DFT results

Calculations on face-centered cubic Co with PBE yield an electronic DOS in a window of about ±0.2 eV centered on the Fermi energy of 1.144 states/eV per atom, a mean carrier speed at the Fermi energy of 3.838 10⁵ m/s, a spin polarisation near the Fermi level of -73.73 %, an isotropic shear modulus μ (Hill approximation) of 99.41 GPa, an E_VRH of 259.2 GPa and an elastic tensor component C11 of 298.8 GPa. Experimentally, it has a Young's modulus of 199.7 GPa (β (fcc), 298 K) and a C11 of 225 GPa (298 K). Experimentally, Co (P63/mmc) has a shear modulus of 75 GPa.
With PBE, we obtain for rock-salt ScBi (-0.5% [111] uniaxial strain) a volume of 27.6 Å³/atom.
Calculations on cubic Laves phase LaAl2 [Fd-3m] (P = 6 GPa) with PBEsol yield a min. optical phonon freq. at Γ (imag. as negative) of 114.4 cm^-1.
With PET-OMat-S (machine-learned potential), we obtain for MgAl2ZrO6 [I-42m] (P = 5 GPa) a volume of 9.4 Å³/atom.